## Y6GaTe3S2 in C2/m
r²SCAN+rVV10 results
elastic shear modulus: 45 GPa
modulus of elasticity in tension: 113 GPa

## Ag2HgGeTe4 in I-4, neutral Ag vacancy
r²SCAN+rVV10 results
vacancy-induced change in total magnetic moment: 0.00 μB

## Ba4In6O13 (100) surface in Iba2
band alignment in G0W0 (on r²SCAN's bands) results
G0W0 driving force for photocatalytic hydrogen evolution at pH 7: -0.37 eV
hole driving force for water oxidation (G0W0, pH 7): 1.28 eV
G₀W₀ minimum band-edge margin for overall water splitting at neutral pH on the lowest-energy surface: -0.37 eV

## Ti3GaC (001) surface in Cmcm
DFT (r2SCAN) results
E_surf: 2.3 J m-2

## natrotantite (Na2Ta4O11)
an optimally tuned hybrid with spin-orbit coupling results
calculated band gap: 5.5 eV
lab value: band gap = 4.3 eV (powder)

## MgZr2N3 in Pnma, P at an interstitial site
DFT (r2SCAN) results
difference in total cell magnetic moment (with minus without one interstitial P atom): 0.00 μB

## ZnRu4O10 in P42/mnm
DFT (r2SCAN) results
elastic shear modulus: 87 GPa
modulus of elasticity in tension: 233 GPa

## Ta2V3C4 (31-2) surface in C2/m
DFT (r2SCAN) results
E_surf: 2.0 J m-2